First-principles data

* TaPd2Zn (space group P4/mmm): LDA (VWN) electronic density of states near the Fermi level (within about 0.2 eV) 0.486 states/eV per atom
* Ca2AgCd (space group Fm-3m, No. 225): HSE06 calculated band gap E_g 0.00 eV
* YGaH6 (space group R-3m, No. 166): PBEsol volume per atom 8.3 Å³ per atom
* LiNbRhTl (space group F-43m, No. 216): PBEsol bulk modulus 151 GPa
* KNa4CuO2Se (space group P4/mmm): PBEsol elastic tensor component C13 17.25 GPa, elastic tensor component C33 89.68 GPa, elastic tensor component C44 9.36 GPa, Voigt-Reuss-Hill Poisson ratio ν_VRH 0.289, longitudinal sound velocity v_l (polycrystalline) 4.595 km/s, shear sound speed (polycrystalline) 2.504 km/s
* KNaF2 (space group R-3m): RPA@r²SCAN heat of formation -2.62 eV per atom
* Sr4Au4As3P (space group Imm2, No. 44), -1% (001) biaxial strain: MACE-MPA-0 (machine-learned potential) lowest zone-centre optic mode frequency (negative when imaginary) 20.64 cm-1
* SrCa5O6 (space group C2/m, No. 12): PBEsol lowest zone-centre optic mode frequency (negative when imaginary) 150.9 cm-1, average ε_∞ 3.864, long-wavelength index of refraction (isotropic average) 1.966
* Zr4Si2CN (space group P-3m1): PET-MAD-S 1.6 (machine-learned potential) volume per atom 15.9 Å³ per atom
* Hf3NbRu2Zn2 (space group I4mm, No. 107): PBEsol longitudinal sound velocity v_l (polycrystalline) 4.478 km/s, shear sound speed (polycrystalline) 2.144 km/s, Debye temperature from elastic wave velocities 281.3 K
* La3MoO6 (space group R-3, No. 148): PBEsol (remark: not the ground state) magnetic moment per atom 0.30 μB/atom
* wolframite-type GaTaO4 (space group P2/c), +1.2% biaxial strain in the (001) plane: HSE06 a-axis length 4.651 Å, b 5.639 Å, lattice parameter c 4.916 Å, calculated density 8.105 g cm⁻³, average nearest-neighbour interatomic distance 1.933 Å, minimum distance from Ta to its nearest neighbors 1.902 Å [experiment: GaTaO4 (P2/c): a = 4.592, b = 5.569, c = 4.965 Å (powder, Rietveld refinement, on the paper's own axes)]
* ScTlGeBr6 (space group P312, No. 149): PET-MAD-S 1.6 (machine-learned potential) shear modulus (VRH average) 5.40 GPa, VRH Young's modulus 14.44 GPa, elastic tensor component C11 29.65 GPa, elastic tensor component C12 16.24 GPa, elastic tensor component C13 11.58 GPa, elastic tensor component C33 13.14 GPa
* MgYAl4 (space group Immm, No. 71): WC (remark: doubtful: it includes the strain energy of another functional's geometry) heat of formation -0.29 eV per atom
* Al2NiSi (space group P6_3/mmc, No. 194): MACE-MPA-0 (machine-learned potential) volume per atom 14.1 Å³ per atom
* silver aluminium selenide (space group P-4m2, No. 115), +1.5% biaxial strain in (001), no Poisson relaxation: HSE06 calculated band gap E_g 1.73 eV [experiment: unstrained AgAlSe2 (chalcopyrite, I-42d): band gap = 2.55 eV]
* ZnSnCl6 (space group R-3): SevenNet-l3i5 (machine-learned potential) volume per atom 23.9 Å³ per atom
* CsRbH2Se2 (space group Pm): MACE-MPA-0 (machine-learned potential) (remark: doubtful: it relaxed to a cell whose proportions differ from the given one's by over 8%; without LO-TO splitting) ω_max(Γ) 2278 cm-1
* HfTiAg (space group P4/nmm, No. 129): HSE06 volume per atom 18.8 Å³ per atom
* BaPdInGa (space group R3m, No. 160): WC electronic density of states near the Fermi level (within about 0.2 eV) 0.707 states/eV per atom, avg. Fermi velocity v_F 4.353 10⁵ m/s
* Ti4InSiN2 (space group P-6m2, No. 187): HSE12s+SOC volume per atom 13.0 Å³ per atom
* CdPtSn2O6 (space group Cmmm, No. 65), at 1.5 gigapascals: OFR2 volume per atom 12.5 Å³ per atom
* Zr3VC4 (space group Cmmm, No. 65): BLYP volume per atom 12.5 Å³ per atom
* SnSi7 (space group P-43m, No. 215): r2SCAN calculated density 3.010 g cm⁻³, average nearest-neighbour interatomic distance 2.400 Å, a-axis length 5.582 Å, average distance between Si and its 4 nearest neighbours 2.403 Å, average distance between Sn and its 4 nearest neighbours 2.530 Å